compound, symmetry, experiment, method, V/N [Å³/atom]
YCuO3, Pbcm, -, r²SCAN+U, 12.1
monoclinic Ta7Sc4CuO24, "P2, No. 3", -, HSE06, 11.7
tetragonal Al16Ir19Si26, "I4/mmm, No. 139", -, r2SCAN, 15.1
Fe2Pt, C2/m, -, r2SCAN, 13.4
trigonal Nb4Ti13O4N15, "P-3m1, No. 164", -, PBEsol, 10.1
orthorhombic PbTiB, "Cmmm, No. 65", -, r2SCAN, 17.0
Ag2TeCl6, R-3, -, r²SCAN+rVV10, 24.9
orthorhombic FeNdO3, "Pnma, No. 62", "volume = 11.82 Å³/atom (293 K, diffraction)", r²SCAN+U, 11.9
rhombohedral Al5GeP4, "R3m, No. 160", -, PBEsol, 21.0
rhombohedral Pt3Re, "R-3m, No. 166", -, r²SCAN+rVV10, 14.9
hexagonal Os6Ru45W4Ca, "P-6m2, No. 187", -, r2SCAN, 13.8
orthorhombic Ir5Nb3, "Amm2, No. 38", -, r2SCAN, 15.4